MgCdSiS4 in I-4, Li on Mg's site | r2SCAN+rVV10, against HSE06's band edges | dopant acceptor ionization energy E$_A$ − E$_V$ 0.82 eV | min(E$_T$ − E$_V$, E$_C$ − E$_T$) for the deepest defect level 0.82 eV
C40 NbSi2 in P6422 | r2SCAN meta-GGA | magnetic moment per atom 0.00 μB/atom
rhombohedral CaMg$_2$Pd$_9$ in No. 148 | r2SCAN meta-GGA | volume 15.9 Å^3/atom
monoclinic Mo$_2$Nb$_2$O$_{14}$W in No. 8 | r2SCAN+rVV10 | density ρ 5.20 g/cm³ | E$_{compound}$ − E$_{competing}$ phases 27 meV/atom | cohesive energy E$_c$ 6.31 eV per atom
hexagonal Ge$_2$Hf$_3$N$_4$Nb$_2$ in No. 187, (0001) surface | r2SCAN meta-GGA | surface energy γ 1.10 J/m2
MgNi8In3N2 in P2/m | revTPSS | volume 12.1 Å^3/atom
orthorhombic BeNNa in No. 64 | HSE06 hybrid DFT | computed minimum direct energy gap 2.46 eV
tetragonal Mo$_3$Si$_3$W$_2$ in No. 87 | r2SCAN meta-GGA | rigidity modulus 134 GPa | elastic modulus 345 GPa
monoclinic O$_4$ReSr in No. 14 | r2SCAN meta-GGA | rigidity modulus 35 GPa | elastic modulus 87 GPa
orthorhombic Ba$_3$Ca$_2$Ge$_3$ in No. 63, (021) surface | r2SCAN meta-GGA | surface energy γ 0.53 J/m2
orthorhombic TlAsO$_4$ (thallic arsenate) in No. 63 | r2SCAN+rVV10 | rigidity modulus 30 GPa | elastic modulus 76 GPa
orthorhombic Ga$_4$Ge$_2$KPt in No. 25, (102) surface | r2SCAN+rVV10 | surface energy γ 0.84 J/m2
Ta2Ga5Al in I-4m2 | r2SCAN+rVV10 | incompressibility 143 GPa
rhombohedral Bi$_3$C$_4$Ga$_2$Ti$_8$ in No. 160 | r2SCAN meta-GGA (remark: the magnetic order is undecided) | max. atomic moment 0.14 μ_B | net magnetization 0.03 T | magnitude of the spin polarisation P at the Fermi energy 25 %
tetragonal Ir$_4$NaSi$_4$Y in No. 123 | r2SCAN meta-GGA | incompressibility 158 GPa
LuScTi4Ni8Pd10 in P4/mmm, pH: 1 | a Pourbaix diagram (r2SCAN, with tabulated energies of ions and oxides) | thermodynamic driving force for aqueous decomposition at pH 1 and a potential of 0.6 V 1.91 eV per atom | dissolved plus gaseous atom fraction on an O- and H-free basis (pH = 1, E = 0.6 V) 58 % | PBR based on oxygen-containing solid products (pH 1, 0.6 V) 0.0